Benchmark for C4H8ErNO8 (P21)

Volume: lab: 9.72 Å³/atom (290 K, diffraction) | calculated: r²SCAN+rVV10 9.31 Å³/atom